Simulation summary

When GaP0.5As0.5 (alloy, F-43m) is measured, the smallest direct gap is 2.04 eV (polycrystal, 1e+17 carriers per cm³, 300 K, electroreflectance). We ran PBE on CuAu-ordered GaP₀.₅As₀.₅ (-0.8% biaxial strain in the (001) plane) and found that its calculated smallest direct gap is 0.845 eV.
We ran r²SCAN on Al₂O₃ (aluminum oxide) (Pna2₁) (-1% biaxial strain in the (001) plane) and found that its longest distance from O to its first shell of neighbours is 2.242 Å and its strain normal to the (001) plane is 0.679 %.
We ran PBE+D4 on K₂NaGaP₂ (potassium sodium gallium phosphide) (Ibam) (+3% uniaxial strain along [010]) and found that its mean electron effective mass is 0.17 m_e.
We ran revTPSS on MgTiO₃ (magnesium titanium oxide) (C2/m) and found that its hole mass (harmonic mean over directions) is 2.570 m_e.
In the lab, GaAs (F-43m) shows a volume of 22.59 Å³/atom (diffraction). When WZ GaAs is calculated with AM05, the volume is 23.2 Å³/atom.
We ran PBEsol on MoPdSi₂ (molybdenum palladium silicide) (P2₁) and found that its formation energy is -0.49 eV/atom.
We ran MACE-MPA-0 (machine-learned potential) on Li₂PbTa₂O₇ (lithium lead tantalum oxide) (I4/mmm) and found that its shear modulus (Hill average) is 69.26 GPa, its Young's modulus (Hill average) is 172.8 GPa, its elastic constant C11 is 282.5 GPa, its elastic constant C12 is 104.2 GPa, its elastic constant C13 is 72.44 GPa and its elastic constant C33 is 105.6 GPa.
When AlB₃As₄ (P-43m) (on the lattice of AlB3P4) is calculated with HSE06, the calculated band gap is 1.35 eV.
When ordered In₀.₂₅Ga₀.₇₅Se (Cm) (+1.6% biaxial strain in the (100) plane, other dimensions held) is calculated with GLLB-SC, the mean electron effective mass is 0.13 m_e.
When GeHf₂N₄ (Pm) is calculated with MACE-MPA-0 (machine-learned potential) (remark: without LO-TO splitting), the highest zone-center phonon frequency is 700 cm-1.
We ran HSE06 on TiSiC2 (P3m1) (+2% biaxial strain in the (0001) plane) and found that its calculated smallest direct gap is 2.291 eV.
We ran MACE-MPA-0+D3(BJ) (machine-learned potential) on NaCrO₂ (sodium chromium oxide) (C2/m) (+1.12% shear strain between [010] and [001]) and found that its energy relative to the unstrained cell is 0.259 meV/atom and its shear stress is 0.700 GPa.
When Li₄BaMgSi₂ (lithium barium magnesium silicide) (Pmm2) (-1.2% biaxial strain in the (100) plane) is calculated with PBEsol, the longest distance from Mg to its first shell of neighbours is 3.389 Å and the strain normal to the (100) plane is 0.534 %.
When NbMo₂TaS₈ (niobium molybdenum tantalum sulfide) (Imm2) is calculated with optB88-vdW, the formation energy is -1.17 eV/atom.
We ran PBEsol on CdPbSTe (R3m) and found that its formation energy is -0.39 eV/atom.
We ran PBEsol on CoCd₃O₄ (cobalt cadmium oxide) (Pm) and found that its formation energy is -0.88 eV/atom.
We ran PBE on InAl₂ intermetallic (I4/mmm) (at 4 GPa) and found that its volume is 18.9 Å³/atom.
We ran PBE on Cd₃HgS₃Se (P3m1) and found that its shear modulus (Hill average) is 15.81 GPa, its Young's modulus (Hill average) is 42.93 GPa, its elastic constant C11 is 72.96 GPa, its elastic constant C12 is 42.10 GPa, its elastic constant C13 is 35.42 GPa and its elastic constant C33 is 81.74 GPa.
When Si₇C (Cm) is calculated with PBEsol, the density of states within about 0.2 eV of the Fermi level is 0.108 states/eV per atom.
We ran r²SCAN on WTiC (tungsten titanium carbide) (Pna2₁) (on the lattice of WMoC) and found that its calculated band gap is 0.00 eV.
When a sheet of BAs is calculated with LDA, the calculated smallest direct gap is 0.734 eV.
When unstrained KTa0.5Nb0.5O3 (alloy) is measured, the band gap is 3.6 eV. We ran HSE06 on K₂TaNbO₆ (potassium tantalum niobium oxide) (P4/mmm) (+1.5% uniaxial strain along [100]) and found that its calculated band gap is 2.92 eV.
In the lab, unstrained MgO (rock-salt, Fm-3m) shows a band gap of 7.8 eV (approximate). When wurtzite MgO (+3% biaxial strain in the (11-20) plane, other dimensions held) is calculated with SCAN, the calculated band gap is 3.92 eV.
We ran revTPSS on CaZn2NSb (Pmmm) (at 4.5 GPa) and found that its density of states within about 0.2 eV of the Fermi level is 0.273 states/eV per atom.